Calculated properties

double perovskite Sr2FeIrO6 [C2/m] | DFT (r2SCAN) | largest atomic moment: 3.81 μB | magnetisation: 0.67 T | size of the spin polarisation at Fermi level: 100 % | lead of parallel spins over the best other order: 26 meV per magnetic atom
CePd2As2 [#129] | DFT (PBE) | largest atomic moment: 0.85 μB | magnetisation: 0.00 T | size of the spin polarisation at Fermi level: 0.0 % | lead of parallel spins over the best other order: -6 meV per magnetic atom; vs measured: CePd2As2 (tetragonal ThCr2Si2-type, I4/mmm): saturation moment per atom 0.4 μB (single crystal, in a saturating field, 2 K, isothermal magnetisation)
CsCoO2 [I41/amd] | r2SCAN+U | largest atomic moment: 2.70 μB | magnetisation: 0.00 T | lead of parallel spins over the best other order: -381 meV per magnetic atom; vs measured: CsCoO2 (Cmce): ordered moment 2.628 μB (for Co, 300 K, neutron powder diffraction)
Gd(OH)S·H2O [Cm] | r2SCAN+rVV10 | largest atomic moment: 6.89 μB | magnetisation: 0.00 T | lead of parallel spins over the best other order: -2 meV per magnetic atom
NiTc2O8 [C2/c] | DFT (r2SCAN) | largest atomic moment: 1.64 μB | magnetisation: 0.00 T | lead of parallel spins over the best other order: -1 meV per magnetic atom
rhombohedral Co<sub>5</sub>S<sub>6</sub> [R-3] | DFT (r2SCAN) | largest atomic moment: 2.12 μB | magnetisation: 0.08 T | size of the spin polarisation at Fermi level: 6 % | lead of parallel spins over the best other order: -86.4 meV per magnetic atom
cubic NpNi [Fd-3m] | DFT (r2SCAN) | largest atomic moment: 2.28 μB | magnetisation: 0.00 T | lead of parallel spins over the best other order: -171 meV per magnetic atom
tetragonal CaCu<sub>3</sub>O<sub>4</sub> [P4/mmm] | DFT (r2SCAN) | largest atomic moment: 0.66 μB | magnetisation: 0.00 T | size of the spin polarisation at Fermi level: 0.0 % | lead of parallel spins over the best other order: -45.8 meV per magnetic atom